Simulation summary

According to GLLB-SC, cubic Hf3N4 (+3% uniaxial deformation along [110]) has a theoretical smallest direct gap of 2.275 eV. Experimentally, unstrained Hf3N4 (cubic (c-Hf3N4), I-43d) has a band gap of 1.8 eV. According to HLE16, orthorhombic Pb2ZnSSe2 (space group #44) has a theoretical smallest direct gap of 2.371 eV. According to HSEsol, monoclinic BaCuYSe3 (space group #11) (fixed BaCuBiSe3 cell) has a theoretical smallest direct gap of 1.480 eV. At the HSE06 hybrid DFT level, InGa4BP6 (space group P3m1) shows a theoretical smallest direct gap of 0.971 eV. According to DD-r2SCANH, monoclinic ZrGeO4 (space group #12) has a theoretical smallest direct gap of 7.178 eV. At the HISS level, orthorhombic MgZnS2 (space group #33) (biaxial ε∥ = -0.5%, (001) plane) shows a theoretical smallest direct gap of 4.592 eV. According to DFT-LDA, GaAl2N3 (space group Immm) (+0.75% biaxial strain in the (010) plane) has a theoretical smallest direct gap of 2.612 eV. Experimentally, GaAl2N3 (alloy, P63mc) has a band gap of 4.87 eV (film, optical transmittance and reflectance). At the HISS level, tetragonal SrHfO3 (biaxial ε∥ = +3%, (100) plane) shows a theoretical smallest direct gap of 6.193 eV. In experiments on SrHfO3 (Pnma), the band gap is 6.1 eV (film, spectroscopic ellipsometry). According to RS-DDH, monoclinic KI2 (space group #12) has a theoretical smallest direct gap of 3.324 eV. According to HISS, rhombohedral HgIn4As4S (space group #160) has a theoretical smallest direct gap of 0.718 eV and a hole mass (harmonic mean over directions) of 0.120 m_e. At the DFT (PBEsol) level, hexagonal Ba2SrCl6 (space group #189) shows a theoretical smallest direct gap of 4.234 eV. According to SCAN0, trigonal Mg5HgSe4Te2 (space group #156) has a theoretical smallest direct gap of 2.177 eV.